First-principles data

With the study of a defect (r²SCAN+rVV10, along one configuration coordinate), we obtain for Cu on Pb's site in beta-PbO in Pbcm a full width at half maximum of the defect emission at 300 K of 0.54 eV and a Huang-Rhys factor of the defect of 12.8.
With HSE06, as a correction to r²SCAN+rVV10, we obtain for a 1T-zirconium diselenide(0001) slab an ionization energy (HSE06) of 6.08 eV and an electron affinity χ calculated with HSE06 of 5.11 eV. Measurements on ZrSe2 (P-3m1) find an ionisation energy of 6.12 eV (single crystal, (001) face, photoemission) and an electron affinity of 5.02 eV ((001) face, photoemission threshold minus known band gap).
Calculations on orthorhombic TiCoNi2 in Amm2, No. 38 with r2SCAN meta-GGA yield a net spin moment of 0.23 Bohr magnetons per atom.
Calculations on Ti3Sn2O10 in Cmm2 with an optimally tuned hybrid (PBE-based) yield an optimally tuned short-range exact-exchange fraction of 22.5 % and a quadratic spread of the Wannier function used to tune the functional of 1.04 Å².
Calculations on rhombohedral CdAlAsSe in R3m, No. 160 with HSE06 hybrid DFT yield a theoretical direct gap Eg^dir of 1.95 eV.
Calculations on monoclinic BaZr5O11 in P21/c, No. 14 with r2SCAN meta-GGA yield a ρ of 5.09 g/cc, an energy above the convex hull of competing phases of 85 meV atom⁻¹ and a crystal binding energy relative to isolated atoms of 7.25 eV per atom.
Calculations on monoclinic Ca3PdGe3 in C2/m, No. 12 with r²SCAN+rVV10 yield a weighted surface energy of the Wulff shape of 0.962 J/m², a percentage area of the main crystallographic form in the equilibrium habit of 30 %, an equilibrium morphology flatness of 1.14, an elongation of the Wulff shape of 1.2, an ECS sphericity of 0.91 and a 5 nm particle formation energy of -0.629 eV per atom.
Calculations on a tetragonal HoNi4Zn8(110) slab in I4/mmm, No. 139 with RPA, on RPBE's structures yield a CO adsorption energy (RPA) of -1.08 eV.